Computed values

ScGaAl₂N₄ in P4mm (+1% uniaxial strain along [001]) was studied in PBEsol, where its polycrystalline shear modulus in the Voigt-Reuss-Hill approximation equals 168.3 GPa, its Young's modulus (Voigt–Reuss–Hill average) equals 404.1 GPa, its elastic stiffness coefficient c11 equals 495.6 GPa, its elastic stiffness coefficient c12 equals 46.00 GPa and its elastic stiffness coefficient c13 equals 148.2 GPa.
In experiments on Li2O (Fm-3m) at ambient pressure, the Young's modulus is 140 GPa (ceramic), the C11 is 202 GPa (300 K, inelastic neutron scattering), the C12 is 25 GPa and the C44 is 59 GPa (300 K, inelastic neutron scattering). Within PBEsol, Li₂O in Fm-3m (at 5 GPa) is found to have a polycrystalline shear modulus in the Voigt-Reuss-Hill approximation of 81.03 GPa, a Young's modulus (Voigt–Reuss–Hill average) of 192.8 GPa, an elastic stiffness coefficient c11 of 234.7 GPa, an elastic stiffness coefficient c12 of 37.82 GPa and an elastic stiffness coefficient c44 of 71.11 GPa.